First-principles data

DFT-r2SCAN predicts that CaSnN2 [#122] has a lowest optical phonon at the zone centre (negative if imaginary) of 155.1 cm⁻¹. DFT-HSE06 gives BaSr2Pb3S6 [#12] a mean distance from S to its 6 nearest neighbours of 3.039 Å. DFT-r2SCAN predicts that CsK2In2I5 [#12] has a mean electronic relative permittivity of 3.783 and a long-wavelength refractive index (mean over directions) of 1.945. r2SCAN+rVV10 gives Mg3Y6Cu2Ni [#65] (biaxial ε_∥ = -0.5%, (010) plane) a calculated band gap of 0.00 eV. HSEsol gives MnTe2 [#194] (remark: not the ground state) a calculated band gap of 0.00 eV. PBEsol+DMFT gives VCrNi8 [#83] a largest lasting moment of a d shell in the paramagnet of 1.001 μB, a largest instantaneous moment of a d shell of 2.348 μB and a mass enhancement of the quasiparticles of 1.665. DFT-r2SCAN gives Cs4AuAgAs2 [#12] a density of 5.564 g/cm³, a mean distance to the nearest neighbour of 3.131 Å, a lattice constant a of 8.035 Å, a lattice constant b of 11.15 Å, a lattice constant c of 6.572 Å and a β of the conventional cell of 90.15 °. B3LYP+SOC predicts that Al2O3 [#62] has a calculated band gap of 5.73 eV. Experiment gives Al2O3 (R-3c) a band gap of 8.8 eV. rVV10 predicts that chalcopyrite CuBSe2 [#122] has a calculated smallest direct gap of 1.448 eV. DFT-HSE06 predicts that Sn4Se3S [#8] has a calculated band gap of 1.10 eV. Experiment gives Sn4Se3S (alloy, Pnma) a band gap of 0.94 eV (300 K). MACE-MPA-0 (machine-learned potential) predicts that BaCuAgO2 [#15] has a volume of 18.3 Å³/atom. HSEsol predicts that SrZn2AgGa [I4mm] has a density of states within about 0.2 eV of the Fermi level of 0.433 states/eV per atom. SevenNet-0 (machine-learned potential) gives TaSi [Pnma] (-0.5% uniaxial strain along [001]) a volume of 15.3 Å³/atom. SevenNet-l3i5 (machine-learned potential) gives V [Fddd] a volume of 13.4 Å³/atom. In the lab, V (Im-3m) shows a volume of 13.73 Å³/atom (diffraction). DFT-HSE06 predicts that Ca2Au2PAs [#156] (under 4 GPa pressure) has a calculated band gap of 0.00 eV. OFR2 predicts that Ag4InBi3Sb4 [#6] (remark: doubtful: it relaxed to a cell whose proportions differ from the given one's by over 8%) has a formation energy of 0.12 eV/atom. DFT (LDA) predicts that KYSSe [R3m] has a hole mass (harmonic mean over directions) of 0.458 m_e. DFT-HSE06 predicts that CdSn3Se4 [Pm-3m] has a calculated band gap of 0.00 eV. DFT-r2SCAN predicts that AlB5N6 [#156] (remark: without LO-TO splitting) has a highest zone-center phonon frequency of 1267 cm-1. sX-LDA gives Mg7CdO8 [#166] a calculated band gap of 3.88 eV. PBEsol+D3(BJ) predicts that NaAuS2 [P4/mbm] has a formation energy of -0.54 eV/atom. TM predicts that ScInN2 [#160] has a formation energy of -0.79 eV/atom. DFT-r2SCAN gives Ta3MoAs4 [#5] a lowest optical phonon at the zone centre (negative if imaginary) of 108.6 cm⁻¹. DFT-PBEsol gives KScTi2O6 [#44] (remark: without LO-TO splitting) a highest zone-center phonon frequency of 793 cm-1.